Simulation summary

When HfZrCuNiSn4 [Pmm2] is calculated with r2SCAN, the cell volume per atom is 20 A^3/atom.
We ran HSE06+D3 on carbon dioxide (CO2) [P4_2/mnm] (started as P41212) (remark: doubtful: two programs disagree under rVV10) and found that its cell volume per atom is 15 A^3/atom. Experiment gives CO2 (Pa-3) a volume of 14.82 Å³/atom (150 K, diffraction).
We ran GW (G0W0@PBEsol) on C38H22 [P21/c] (at 2 GPa) and found that its calculated E_gap is 2.4 eV.
We ran PET-MAD-S 1.6 (machine-learned potential) on BaAu2Al2 [P4/nmm] and found that its cell volume per atom is 23 A^3/atom.
We ran PET-OMat-S (machine-learned potential) on Ti3Cu4 [I4/mmm] (+2.4% biaxial strain in the (001) plane, other dimensions held) and found that its strain energy is 13.65 meV atom⁻¹ and its average in-plane stress (tensile positive) is 6.193 GPa.
When HfV2WO10 [P4] is calculated with r2SCAN, the E_form is -2.7 eV/atom.
When Ni2MnSb [Pm-3m] is calculated with PET-OMat-S (machine-learned potential), the polycrystalline transverse sound velocity is 1.763 km/s and the ΘD (elastic) is 244.3 K.
We ran r2SCAN on TaPt2S4Te2 [C2/m] and found that its lattice constant a is 18.67 Å, its unit cell dimension b is 3.620 Å, its cell parameter along the c axis is 6.394 Å, its crystallographic density Dx is 7.399 g/cm^3, its mean nearest-neighbour (NN) spacing is 2.481 Å and its angle between the a and c axes of the conventional cell is 97.58 °.